DFT results

PbHfN₂ (space group No. 129), in the BaHfN₂ lattice
functional: DFT-HSE06
calculated smallest direct gap: 1.195 eV
hole effective mass (harmonic mean over directions): 0.325 m0

Ca₂N₂S (space group No. 15)
functional: DFT-r2SCAN
volume: 17.5 Å^3/atom

rhombohedral silver bismuth selenide (space group No. 166), external pressure of 1.5 GPa
functional: DFT-PBEsol
volume: 23.2 Å^3/atom
experimental value: AgBiSe2 (R-3m) at ambient pressure: volume 24.77 Å³/atom (diffraction)

Au₃Cu₂ (space group No. 164), +3.6% strain applied along the [11-20] axis
functional: MS2
DOS within ~0.2 eV of EF: 0.306 states/eV per atom

Sc6MnTeSe (space group P-62m)
functional: DFT-r2SCAN
mass per unit volume: 4.576 g/cc
average nearest-neighbor distance ⟨dNN⟩: 2.830 angstrom
lattice constant a: 7.557 angstrom
c lattice constant: 7.795 angstrom
Mn-site bond length averaged over the 6 nearest neighbours: 2.674 angstrom

Ba₂RuFeO₆ (space group No. 139)
functional: DFT-PBEsol
magnetic moment per atom: 0.48 μ_B/atom

Pd₂SeS₃ (space group No. 4), biaxial ε∥ = -1.6%, (001) plane
functional: r2SCAN+rVV10
volume: 19.7 Å^3/atom

A15 Mo₃Al (space group No. 223), biaxial ε∥ = +2.25%, (111) plane
functional: DFT-HSE06
calculated E_gap: 0.00 eV
experimental value: unstrained Mo3Al (Pm-3n): band gap 0 eV (a metal, no gap)

GeBi₂S₂Te₂ (space group No. 44), external pressure of 4 GPa
functional: DFT-r2SCAN
first-shell Te bond distance (max.): 3.221 angstrom
ΔV/V: -9.071 %

Li₁₄MnCuO₉ (space group No. 143), biaxial ε∥ = +2%, (0001) plane
functional: DFT-PBEsol
magnetic moment per atom: 0.16 μ_B/atom

In₅AlN₃P₃ (space group No. 156)
functional: DFT-r2SCAN
DOS within ~0.4 eV of EF: 0.052 states/eV per atom

Li₅HCl₄ (space group No. 139)
functional: PET-MAD-S 1.6 (machine-learned potential)
remark: without LO-TO splitting
highest phonon wavenumber at q = 0 (without LO–TO splitting): 892 1/cm

C₂ClNO (space group No. 2)
functional: GW (G₀W₀@r2SCAN)
calculated smallest direct gap: 6.851 eV

LiPt3 (space group Pm-3m), on the lattice of ErPt3
functional: DFT-r2SCAN
remark: doubtful
DOS within ~0.2 eV of EF: 0.759 states/eV per atom
mean magnitude of the group velocity on the Fermi surface: 4.152 10⁵ m/s

Ag2SiSeTe2 (space group Cmc21), -0.8% biaxial strain in the (100) plane
functional: PBE0
calculated smallest direct gap: 2.150 eV

TiCr₂NbO₈ (space group No. 21), external pressure of 3 GPa
functional: DFT-PBEsol
magnetic moment per atom: 0.42 μ_B/atom